DFT results

## Ni2 Pt1 Zr5 (P$\bar{4}$m2, tetragonal)
SevenNet-0 (machine-learned potential) results
average volume per atom: 18.3 Å^3/atom

## Cd1 Cr2 O6 Ti1 (R3, rhombohedral)
SevenNet-0 (machine-learned potential) results
average volume per atom: 11.1 Å^3/atom

## Hf2 O8 Si1 Zr1 (P$\bar{4}$2m, tetragonal)
PET-OMat-S (machine-learned potential) results
average volume per atom: 10.6 Å^3/atom

## Zr10MnW (P-1)
DFT-r2SCAN results
average volume per atom: 21.4 Å^3/atom

## Ca1 Mo2 O5 (Pmmn, orthorhombic)
SevenNet-l3i5 (machine-learned potential) results
remark: doubtful: it relaxed to a cell whose proportions differ from the given one's by over 8%
average volume per atom: 15.1 Å^3/atom

## F1 I2 La1 (R3m, rhombohedral)
rev-vdW-DF2 results
average volume per atom: 31.0 Å^3/atom

## beta-cristobalite SiO$_2$ (I$\bar{4}$2d, tetragonal)
rigid-ion Morse (force field) results
remark: doubtful
average volume per atom: 17.0 Å^3/atom
measured: SiO2 (P3221): volume 12.56 Å³/atom (298 K, diffraction)

## Ca1 Ge1 N4 Si1 Zn1 (I$\bar{4}$, tetragonal), biaxially strained by -1% in the (001) plane
PET-OMAD-S+D3(BJ) (machine-learned potential) results
average volume per atom: 11.6 Å^3/atom